First-principles data

According to HSE06, Ba2TlVO6 [R-3, rhombohedral] (remark: doubtful) has a mean electron effective mass of 0.31 electron masses.
According to PBEsol, W8Re [I4/mmm, tetragonal] (remark: without LO-TO splitting) has a highest zone-center phonon frequency of 199 cm⁻¹.
At the HSE06 level, HfCuGeSi [P4/nmm] (remark: doubtful: it includes the strain energy of another functional's geometry) shows a formation energy of -0.5 eV per atom.
At the PBEsol level, CoCu3Al4 [P4/mmm, tetragonal] shows a density of states within about 0.2 eV of the Fermi level of 0.333 states/eV per atom, a spin polarisation near the Fermi level of -8.26 % and a largest spin moment on one atom of 0.287 μB.
According to PBEsol, Ti4CoNiAl5 [Pm, monoclinic] (biaxial ε∥ = -2%, (010) plane) (remark: doubtful) has an energy relative to the unstrained cell of 9.567 meV/atom.
At the LDA+U level, Sr2UNiO6 [Fm-3m] shows a largest spin moment on one atom of 1.603 μB.
According to WC, Ca3YNP2 [Immm, orthorhombic] (remark: doubtful: it includes the strain energy of another functional's geometry) has a formation energy of -1.3 eV per atom.
According to vdW-DF2, In5BN5P [Cm, monoclinic] has a density of states within about 0.4 eV of the Fermi level of 0.044 states/eV per atom.
In the lab, Fe0.5Ni0.5 (alloy, Fm-3m) shows an ordered moment of 2.6 μB (for Fe, neutron diffraction and magnetometry). At the mBEEF level, FeNi [Pmma, orthorhombic] shows a density of states within about 0.2 eV of the Fermi level of 0.637 states/eV per atom, a mean Fermi velocity of 4.022 10⁵ m/s, a spin polarisation near the Fermi level of -54.30 % and a largest spin moment on one atom of 2.894 μB.
In the lab, unstrained Mn2AlB2 (Cmmm) shows a volume of 9.35 Å³/atom (diffraction). According to CHGNet 0.3.0 (machine-learned potential), manganese aluminum boride MAB phase [Cmmm, orthorhombic] (under uniaxial strain of +1% in the [001] direction) has a volume of 9 Å³ per atom.
According to PBEsol, Cr3Pt12Al [P4/mmm] has a density of states within about 0.4 eV of the Fermi level of 0.970 states/eV per atom, a spin polarisation near the Fermi level of 52.17 % and a largest spin moment on one atom of 2.680 μB.
According to PBEsol, Zr3PtPdNiGa3 [P-62m, hexagonal] has a density of states within about 0.4 eV of the Fermi level of 0.428 states/eV per atom.